DFT results

[DFT (PBEsol)] TiTa5Al2C4 (P3m1), -2.4% uniaxial strain along [11-20]: density of states within about 0.4 eV of the Fermi level = 0.274 states/eV per atom
[optB86b-vdW] A7 antimony (remark: doubtful): density of states within about 0.4 eV of the Fermi level = 0.171 states/eV per atom
[DFT (r2SCAN)] Hf5N5O2 (C2/m): density of states within about 0.4 eV of the Fermi level = 0.101 states/eV per atom
[DFT (r2SCAN)] ScMn6Sn6 (P6/mmm), spins alternating (0001) planes: density of states within about 0.4 eV of the Fermi level = 0.610 states/eV per atom, largest spin moment on one atom = 2.835 μB; vs expt.: ScMn6Sn6 (P6/mmm): ordered moment = 2.19 μB (for Mn, 2 K, neutron diffraction)
[r²SCAN+D3(BJ)-ATM] Al3B5N8 (P3m1): density of states within about 0.4 eV of the Fermi level = 0.155 states/eV per atom
[DFT (PBE)] Ti4Co7Ge6 (Im-3m), at 8 GPa (remark: doubtful): density of states within about 0.4 eV of the Fermi level = 0.571 states/eV per atom
[rev-vdW-DF2] Zr2TiMoS8 (P2/m), +2% uniaxial strain along [100], other dimensions held: density of states within about 0.4 eV of the Fermi level = 0.413 states/eV per atom, energy relative to the unstrained cell = 3.301 meV/atom, uniaxial stress, positive in tension = 2.740 GPa
[LAK] MoW2Se9 (Cmmm): density of states within about 0.4 eV of the Fermi level = 0.693 states/eV per atom
[DFT (PBEsol)] Hf4W2SiGeO16 (P-4m2): density of states within about 0.4 eV of the Fermi level = 0.397 states/eV per atom
[vdW-DF-cx] Co3NiGe2 (Pm), shear strain of +4.5% between the [100] and [010] directions: density of states within about 0.4 eV of the Fermi level = 1.006 states/eV per atom, spin polarisation near the Fermi level = -16.41 %, largest spin moment on one atom = 0.490 μB
[WC] Ta5NbRu6 (C2/m): density of states within about 0.4 eV of the Fermi level = 0.841 states/eV per atom
[DFT (r2SCAN)] Sr2Cu3InO7 (Pmmm), +2% strain applied along the [001] axis: density of states within about 0.4 eV of the Fermi level = 0.220 states/eV per atom
[DFT-LDA] Ni5AuZn6 (Pmmm), +1% equibiaxial strain in (100): density of states within about 0.4 eV of the Fermi level = 0.355 states/eV per atom, energy relative to the unstrained cell = 1.060 meV/atom, mean in-plane stress, positive in tension = 1.145 GPa
[DFT (PBEsol)] CoPtSi4 (R-3m): density of states within about 0.4 eV of the Fermi level = 0.218 states/eV per atom
[DFT (PBE)] Nb8Al2C3N3 (P-3m1): density of states within about 0.4 eV of the Fermi level = 0.407 states/eV per atom
[PW91] FeGa2Te4 (P-42m), +2% equibiaxial strain in (001): density of states within about 0.4 eV of the Fermi level = 0.380 states/eV per atom, largest spin moment on one atom = 2.947 μB
[DFT-LDA] tetragonal Pt3Al (P4/mbm): density of states within about 0.4 eV of the Fermi level = 0.528 states/eV per atom
[DFT (PBEsol)] PdSe (palladium(II) selenide) (P4_2/m), -1.2% strain applied along the [110] axis: density of states within about 0.4 eV of the Fermi level = 0.223 states/eV per atom, energy relative to the unstrained cell = 0.638 meV/atom, uniaxial stress, positive in tension = -0.804 GPa
[rev-vdW-DF2] Sn2Mo2SSe7 (P3m1): density of states within about 0.4 eV of the Fermi level = 0.475 states/eV per atom
[DFT-LDA] WTi3O8 (Cm): density of states within about 0.4 eV of the Fermi level = 0.216 states/eV per atom
[DFT-LDA] ZrTi3Nb2N6 (P4/mmm), +4.5% uniaxial strain along [100]: density of states within about 0.4 eV of the Fermi level = 0.466 states/eV per atom
[DFT (r2SCAN)] TiVGa5 (Pmc2_1): density of states within about 0.4 eV of the Fermi level = 0.436 states/eV per atom
[DFT (PBE)] Zr4Nb2CN5 (Pm), -1% equibiaxial strain in (100): density of states within about 0.4 eV of the Fermi level = 0.331 states/eV per atom
[LAK] Ba2CeCu3O7 (Pmmm): density of states within about 0.4 eV of the Fermi level = 0.270 states/eV per atom
[r²SCAN+rVV10] Pd2Si (palladium silicide) (Pnma): density of states within about 0.4 eV of the Fermi level = 0.186 states/eV per atom
[PBE+D3(BJ)] Ti3VS5Se3 (P3m1): density of states within about 0.4 eV of the Fermi level = 0.423 states/eV per atom, spin polarisation near the Fermi level = -5.10 %, largest spin moment on one atom = 0.799 μB
[PBE+D3(BJ)] WHfS2Se2 (Pm): density of states within about 0.4 eV of the Fermi level = 0.514 states/eV per atom
[LAK] NbTa3O8 (Immm): density of states within about 0.4 eV of the Fermi level = 0.365 states/eV per atom
[DFT (PBEsol)] Ti7IrSi8 (Pm): density of states within about 0.4 eV of the Fermi level = 0.492 states/eV per atom
[DFT (PBEsol)] SnSi5C4Ge2 (Cm), +1.5% biaxial strain in the (010) plane: density of states within about 0.4 eV of the Fermi level = 0.152 states/eV per atom, energy relative to the unstrained cell = 5.450 meV/atom, mean in-plane stress, positive in tension = 4.210 GPa
[r²SCAN+rVV10] AlTaSe4 (P-6m2) (remark: doubtful): density of states within about 0.4 eV of the Fermi level = 0.666 states/eV per atom
[DFT (PBEsol)] ThReB4 (Cmmm), -1% equibiaxial strain in (001): density of states within about 0.4 eV of the Fermi level = 0.269 states/eV per atom, energy relative to the unstrained cell = 3.760 meV/atom, mean in-plane stress, positive in tension = -5.634 GPa